{"formula": "α-mercury sulfide", "xc": "HSE06+D3(BJ)", "atomic volume [Å³/atom]": 23.0, "experiment": "volume = 23.55 Å³/atom (diffraction)"}
{"formula": "Ru-Co compound RuCo8", "sg": "No. 139", "xc": "LDA", "average DOS within approximately ±0.2 eV of the Fermi level [states/eV per atom]": 1.711, "DOS spin polarization near EF [%]": -24.04, "maximum local spin moment [Bohr magnetons]": 1.497}
{"formula": "RbCdInCl6 (rubidium cadmium indium chloride)", "sg": "No. 149", "xc": "r2SCAN+D3(BJ)-ATM", "calculated energy gap [eV]": 4.28}
{"formula": "lithium azide", "sg": "No. 166", "xc": "MS-PBEl", "remark": "doubtful", "reciprocal of the direction-averaged inverse hole effective mass [mₑ]": 2.127}
{"formula": "Cu2SnCl6 (copper tin chloride)", "sg": "No. 146", "case": "+3% biaxial strain in (0001), no Poisson relaxation", "xc": "HSE06+D3(BJ)", "calculated energy gap [eV]": 2.36}
{"formula": "ThTlInF6 (thorium thallium indium fluoride)", "sg": "No. 174", "case": "+3% biaxial strain in (0001), no Poisson relaxation", "xc": "DD-PBE0", "calculated energy gap [eV]": 4.57}
{"formula": "Mg2Sc2Au4B", "sg": "I4/mmm", "xc": "r2SCAN", "atomic volume [Å³/atom]": 17.7}
{"formula": "Sc-Co-In compound Sc3CoIn2", "sg": "No. 123", "xc": "PBEsol", "formation enthalpy [eV/atom]": -0.47}
{"formula": "In2Al3N5 (indium aluminum nitride)", "sg": "No. 160", "case": "under an applied pressure of 20 GPa", "xc": "DSH+SOC", "calculated energy gap [eV]": 2.81}
{"formula": "MgCd3Se4", "sg": "R3m", "case": "on the lattice of MgCd3S4", "xc": "DD-RSH-CAM", "calculated energy gap [eV]": 2.66}
{"formula": "InAl6P4Sb3", "sg": "No. 8", "xc": "PBEsol", "remark": "doubtful: the gap is so narrow that the bands may be inverted", "reciprocal of the direction-averaged inverse hole effective mass [mₑ]": 0.340}
{"formula": "RuAl2", "sg": "Fddd", "case": "-0.5% biaxial strain in the (100) plane", "xc": "PBEsol", "lowest Γ-point phonon frequency excluding acoustic modes (imaginary reported as negative) [cm-1]": 131.9}